According to HSE06, gruzdevite (Hg3Cu6Sb4S12) has a theoretical minimum vertical gap between the valence and conduction bands of 1.11 eV.
According to r²SCAN, Ru2LaGe2 in I4/mmm, No. 139 has a volume per atom of 18.8 Å^3/atom.
According to GGA-PBEsol, L12 Ag3Mg has a resistivity of a square wire of width 8 nm at room temperature of 12.6 μΩ cm.
At the an optimally tuned hybrid with spin-orbit coupling level, Hf3O4F4 in Cmmm, No. 65 shows a theoretical band gap of 7.17 eV.
At the Boltzmann equation in r²SCAN level, rubidium hexafluoroantimonate (RbSbF6) in R-3, No. 148 (temperature: 300) shows an average phonon linewidth-to-frequency ratio at room temperature from the Boltzmann transport equation with r2SCAN of 11.4 %.
According to r²SCAN, Ir2TaB2 in Cc, No. 9 has a theoretical band gap of 0.00 eV.
At the r²SCAN level, NaN3 in C2/m shows a volume per atom of 14.0 Å^3/atom.
According to r²SCAN+rVV10, NbTaN2I2 in Pmm2, No. 25 has a theoretical density of 7.02 g/cc, a decomposition energy ΔE_d (compound minus competing phases) of 86 meV atom⁻¹, a cohesive energy of 5.55 eV atom⁻¹ and a DOS(E_F) of 0.25 per eV per atom.
At the rev-vdW-DF2 level, thorium oxytelluride (ThOTe) in P4/nmm, No. 129 shows a volume per atom of 21.6 Å^3/atom. Measurements on ThOTe (P4/nmm) find a volume of 21.47 Å³/atom (diffraction).
At the r²SCAN level, magnesium nickel hydride (Mg2NiH4) in P41212, No. 92 shows a m_h* along the lightest direction of 0.46 m_e, a hole effective mass in the heaviest direction of 2.47 m_e, a valence-band DOS effective mass of 1.78 m_e, a VB1–VB2 splitting at the VBM of 0.78 eV, a smallest energy separation to the next band among states near the valence band maximum of 0.60 eV and an energy separation between the VBM and the opposite-spin valence band edge of 0.00 eV.
According to r²SCAN, PtLiH in R-3m, No. 166 has a theoretical density of 11.03 g/cc, a cohesive energy of 3.66 eV atom⁻¹ and a DOS(E_F) of 0.167 per eV per atom.
At the r²SCAN+rVV10 level, Na2CsAsS4 in I-42m, No. 121 shows an ε(0) of 6.6.
At the GW (G₀W₀@r²SCAN) level, PdBaNaH3 in P63/mmc, No. 194 shows a theoretical band gap of 2.66 eV.
According to LDA, AlBeRe3Si4 in Cm, No. 8 has a TD-DFT optical penetration depth δ_p at λ = 30.4 nm of 72.3 nm, a TD-DFT optical penetration depth δ_p at λ = 58.4 nm of 11.1 nm, a reflectivity at 30.4 nm (TDDFT) of 0.35 % and a reflectivity at 58.4 nm (TDDFT) of 41.5 %.
At the r²SCAN level, Zr3HgN in Pm-3m shows a volume per atom of 18.0 Å^3/atom.
According to r²SCAN, γ-NiZrH3 has a theoretical density of 6.45 g/cc, a decomposition energy ΔE_d (compound minus competing phases) of -99 meV atom⁻¹, a cohesive energy of 3.95 eV atom⁻¹ and a DOS(E_F) of 0.25 per eV per atom.
According to GGA-PBEsol, CdLi in Pm-3m, No. 221 has a logarithmic average phonon frequency ω_log of 10.6 meV, a λ_L (clean limit) of 30 nm, a coherence length ξ of the defect-free superconductor of 2490 nm and a λ⟨ω²⟩ of 177 meV².
At the r²SCAN, of the electrons alone, at long wavelengths level, GaLuF6 in R-3, No. 148 shows a RI of 1.452 and a birefringence of 0.008.
At the r²SCAN+rVV10 level, RaPdHgIn2 in I4mm shows a volume per atom of 27.2 Å^3/atom.
According to r²SCAN+rVV10, TlIn3I3Br in Pm has a theoretical density of 5.90 g/cc, a decomposition energy ΔE_d (compound minus competing phases) of 12 meV atom⁻¹ and a cohesive energy of 2.64 eV atom⁻¹.
According to r²SCAN+rVV10, WTa2Ti in F-43m, No. 216 has a theoretical density of 14.60 g/cc, a decomposition energy ΔE_d (compound minus competing phases) of 106 meV atom⁻¹, a cohesive energy of 7.45 eV atom⁻¹ and a DOS(E_F) of 1.40 per eV per atom.
According to HSE06, BaSr4CaO6 in C2/m has a volume per atom of 17.2 Å^3/atom.
At the r²SCAN+rVV10 level, PbGeS3 in Cc, No. 9 shows a lowest Γ-point optical vibrational wavenumber of 41 cm⁻¹ and a maximum phonon frequency ω_max of 440 cm⁻¹.
At the GGA-PBEsol level, TbNa2RbCl6 in R3, No. 146 shows an e_33,max of 0.25 C/m2, a maximum longitudinal piezoelectric strain coefficient of 14.9 pC/N, a maximum piezoelectric voltage constant g_33 of 221.2 mV m/N, a maximum shear piezoelectric coefficient of 16.1 pC/N, a hydrostatic piezoelectric coefficient d_h of 8.2 pC/N and a max. k_t² of 4.1 %.
At the GGA-PBEsol level, dimolybdenum boride (Mo2B) in Cmcm, No. 63 shows a net magnetic moment μ of 0.00 μ_B/atom.
At the r²SCAN+rVV10 level, BaCu in P63/mmc shows a ΔH_f of -0.02 eV atom⁻¹.
At the r²SCAN+rVV10 level, YI3 in Cmcm shows a theoretical density of 5.36 g/cc and a cohesive energy of 3.76 eV atom⁻¹. As measured, YI3 (R-3) has a cohesive energy of 3.46 eV per atom (heats of formation). As measured, YI3 (trigonal, R-3) has a density of 4.62 g/cm³.
According to r²SCAN+rVV10, ThPSe in P4/nmm, No. 129 has a net magnetic moment μ of 0.00 μ_B/atom.
According to r²SCAN+rVV10, Tl2RbBS3 in P21, No. 4 has a ΔH_f of -0.76 eV atom⁻¹.
According to r²SCAN, rhombohedral perovskite lanthanum gallate (temperature: 300) has a r2SCAN-BTE phonon thermal conductivity at room temperature, maximised over all directions of 4.06 W/(m·K), a minimum principal component of κ_ph(300 K) from the BTE at the r²SCAN level of 3.17 W/(m·K), a ratio of κ_L in the most conductive direction to that in the least conductive at room temperature (Boltzmann transport, r²SCAN) of 1.28, a direction-averaged phonon thermal conductivity of the isotopically pure crystal at room temperature from the Boltzmann transport equation with r2SCAN of 3.47 W/(m·K), an average phonon linewidth-to-frequency ratio at room temperature from the Boltzmann transport equation with r2SCAN of 3.7 % and a relative coherence contribution to the lattice thermal conductivity at room temperature (BTE, r2SCAN) of 15 %.
At the r²SCAN level, Mn2Ba2SbAsF2 in P4/nmm, No. 129 shows a net magnetic moment μ of 0.00 μ_B/atom.
At the r²SCAN level, Ba2Rh3Pt in R-3m (remark: the magnetic order is undecided) shows a max. atomic moment of 0.20 μ_B, a μ_0M of 0.05 T, a modulus of the electron spin polarization P(E_F) of 38 % and a ferromagnetic stabilization energy relative to the lowest competing magnetic order of 1.3 meV per magnetic atom.